Computed values

GdYPt (Pnma, #62) / r2SCAN+rVV10 / maximum atomic magnetic moment μ_max: 7.16 μB / saturation magnetization: 0.00 T / absolute value of the spin polarization at E_F: 0.00 % / FM stabilisation energy against the most favourable competing order: -10 meV per magnetic atom
Ba3Ru2O7 (I4/mmm) / r2SCAN+U (remark: the magnetic order is undecided) / maximum atomic magnetic moment μ_max: 1.08 μB / saturation magnetization: 0.27 T / absolute value of the spin polarization at E_F: 96 % / FM stabilisation energy against the most favourable competing order: 1 meV per magnetic atom
Zn8OsTa7O28 (P1, #1) / r²SCAN (remark: the magnetic order is undecided) / maximum atomic magnetic moment μ_max: 1.27 μB / saturation magnetization: 0.06 T / FM stabilisation energy against the most favourable competing order: -1 meV per magnetic atom
Cs16Ag7Nd8NiBr48 (I4/mmm, #139) / HSEsol (remark: 4f moments left out; the magnetic order is undecided) / maximum atomic magnetic moment μ_max: 0.94 μB / saturation magnetization: 0.00 T
BaIr (R-3m, #166) / r2SCAN+rVV10 / maximum atomic magnetic moment μ_max: 0.51 μB / saturation magnetization: 0.14 T / absolute value of the spin polarization at E_F: 26 % / FM stabilisation energy against the most favourable competing order: 33 meV per magnetic atom
Y2FeCrO6 (P21/c, #14) / r2SCANh / maximum atomic magnetic moment μ_max: 3.97 μB / saturation magnetization: 0.21 T / FM stabilisation energy against the most favourable competing order: -44 meV per magnetic atom
Cs8Cd7In8WF48 (Cm, #8) / r²SCAN (remark: the magnetic order is undecided) / maximum atomic magnetic moment μ_max: 1.42 μB / saturation magnetization: 0.03 T / absolute value of the spin polarization at E_F: 2 % / FM stabilisation energy against the most favourable competing order: 0.0 meV per magnetic atom
L12 vanadium trialuminide (Pm-3m, #221) / r²SCAN / maximum atomic magnetic moment μ_max: 1.86 μB / saturation magnetization: 0.00 T / absolute value of the spin polarization at E_F: 0.00 % / FM stabilisation energy against the most favourable competing order: -4 meV per magnetic atom
Mn7Fe (Fm-3m) / r²SCAN / maximum atomic magnetic moment μ_max: 3.84 μB / saturation magnetization: 1.19 T / absolute value of the spin polarization at E_F: 84 % / FM stabilisation energy against the most favourable competing order: -178 meV per magnetic atom
Ti3Cu4 (I4/mmm) / GGA-PBEsol (remark: the magnetic order is undecided) / maximum atomic magnetic moment μ_max: 0.24 μB / saturation magnetization: 0.00 T / absolute value of the spin polarization at E_F: 0.00 % / FM stabilisation energy against the most favourable competing order: -1 meV per magnetic atom; vs experimental value: ordered moment 0.17 μB (single crystal, for Ti, 5 K, single-crystal neutron diffraction)
La4Zn2N (Fd-3m, #227) / r²SCAN (remark: the magnetic order is undecided) / maximum atomic magnetic moment μ_max: 0.08 μB / saturation magnetization: 0.05 T / absolute value of the spin polarization at E_F: 19 %
BaRu2O6 (P-31m) / r²SCAN / maximum atomic magnetic moment μ_max: 1.38 μB / saturation magnetization: 0.00 T / FM stabilisation energy against the most favourable competing order: -254 meV per magnetic atom
Hf5Ga3 (P63/mcm) / r²SCAN / maximum atomic magnetic moment μ_max: 0.16 μB / saturation magnetization: 0.06 T / absolute value of the spin polarization at E_F: 0.00 % / FM stabilisation energy against the most favourable competing order: 5 meV per magnetic atom
Li8Ta7WO24 (P1, #1) / r²SCAN (remark: the magnetic order is undecided) / maximum atomic magnetic moment μ_max: 0.32 μB / saturation magnetization: 0.03 T / FM stabilisation energy against the most favourable competing order: -1 meV per magnetic atom
La5Mo2O12 (C2/m) / r2SCAN+rVV10 (remark: the magnetic order is undecided) / maximum atomic magnetic moment μ_max: 0.20 μB / saturation magnetization: 0.04 T / FM stabilisation energy against the most favourable competing order: 0.0 meV per magnetic atom
Magnéli phase V6O11 / HSE / maximum atomic magnetic moment μ_max: 1.47 μB / saturation magnetization: 0.55 T / FM stabilisation energy against the most favourable competing order: 3 meV per magnetic atom